DFT results

## Y4Ga2O (space group P21/m, no. 11)
DFT-r2SCAN results
elongation of the equilibrium crystal habit: 1.07
particle flatness (Wulff model): 1.02
dominant facet family's share of the equilibrium crystal shape (ECS) area: 19 %
⟨γ⟩_Wulff: 1.078 J m⁻²
nanoparticle formation energy (size 5 nm): -1.119 eV atom⁻¹
particle sphericity from the Wulff construction: 0.94

## YMoO3 (space group Pnma)
r2SCANh results
calculated direct gap E_g^dir: 2.53 eV
calculated band gap including spin-orbit coupling: 2.53 eV
density: 6.38 g/cm³

## LaZnGeO (space group P4/nmm, no. 129)
DFT-r2SCAN results
density: 6.35 g/cm³
energy above the convex hull of competing phases: 35 meV atom⁻¹
crystal binding energy relative to isolated atoms: 4.78 eV atom⁻¹
DOS(E_F): 0.31 per eV per atom

## rock salt NaF
r2SCAN+rVV10 results
formation energy: -3.0 eV atom⁻¹
measured: formation enthalpy -571 kJ/mol (298 K)

## Ba2Sc2O5 (space group Ima2, no. 46)
DFT-r2SCAN results
formation energy: -3.4 eV atom⁻¹

## Ba2La4CuPtO10 (space group Cmmm, no. 65)
r2SCAN+U results
remark: the magnetic order is undecided
net magnetization: 0.1 μ_B/atom

## Ta3GaC (space group Cmcm, no. 63)
DFT-PBEsol results
compression modulus: 233 GPa

## MnPSe3 (space group C2/m)
r2SCAN+rVV10 results
modulus of rigidity (G): 17 GPa
tensile modulus: 43 GPa

## Mg32TiRh31Si32 (space group Cm)
DFT-r2SCAN results
remark: the magnetic order is undecided
highest magnetic moment on any atom: 0.27 Bohr magnetons
magnetization: 0.00 T
absolute spin polarisation at the Fermi level: 2 %

## Ba2Hf3O8 (space group C2/m), interstitial F
DFT-r2SCAN results
remark: with the framework broken
single-atom fluorine binding energy in the host: 1.25 eV

## Hf3SiC2 (space group P63/mmc, no. 194)
DFT-r2SCAN results
elongation of the equilibrium crystal habit: 1.24
particle flatness (Wulff model): 1
dominant facet family's share of the equilibrium crystal shape (ECS) area: 48.9 %
⟨γ⟩_Wulff: 2.29 J m⁻²
nanoparticle formation energy (size 5 nm): -0.682 eV atom⁻¹
particle sphericity from the Wulff construction: 0.93

## CaMgFe2Ti2(PO4)6 (space group R3, no. 146)
r2SCAN+U results
calculated direct gap E_g^dir: 2.87 eV

## Ti4Cu2O (space group Fd-3m, no. 227)
DFT-r2SCAN results
formation energy: -1.0 eV atom⁻¹

## Dy4GeSe3 (space group I4/mmm, no. 139)
DFT-r2SCAN results
modulus of rigidity (G): 52 GPa
tensile modulus: 129 GPa

## CaCu5-type YCu5(20-21) surface
DFT-r2SCAN results
surface energy per unit area: 1.6 J m⁻²

## B2 MnNi (space group Pm-3m, no. 221)
DFT-r2SCAN results
cell volume per atom: 12 Å^3/atom
measured: volume 13.23 Å³/atom (diffraction)

## TmCuW2O8 (space group P2/c, no. 13), magnesium interstitial (Mg_i)
the study of a defect in HSE06 (with r2SCAN's lattice and size correction) results
remark: 4f levels left out
HSE06 donor ionization energy: 0.78 eV
depth of the deepest CTL from the closest band edge (HSE06 hybrid functional): 0.78 eV

## W2FeB2 (space group P4/mbm, no. 127)
DFT-r2SCAN results
net magnetization: 0.0 μ_B/atom

## Sr4As2O (space group I4/mmm, no. 139)
DFT-r2SCAN results
cell volume per atom: 27 Å^3/atom

## KNa3Al4Te6 (space group C2/m)
r2SCAN+rVV10 results
net magnetization: 0.0 μ_B/atom

## ZrTiGe (space group I4/mmm, no. 139)
DFT-r2SCAN results
net magnetization: 0.0 μ_B/atom

## TaV2C (space group Cmcm, no. 63)
DFT-r2SCAN results
density: 10.39 g/cm³
energy above the convex hull of competing phases: 51 meV atom⁻¹
crystal binding energy relative to isolated atoms: 6.64 eV atom⁻¹
DOS(E_F): 0.36 per eV per atom

## Nb7Pt (space group P4/mmm, no. 123)
DFT-r2SCAN results
formation energy: -0.2 eV atom⁻¹

## Zn2TeSe (space group R3m, no. 160), germanium replacing tellurium (Ge_Te)
r2SCAN+rVV10, against HSE06's band edges results
donor ionization energy: 1.28 eV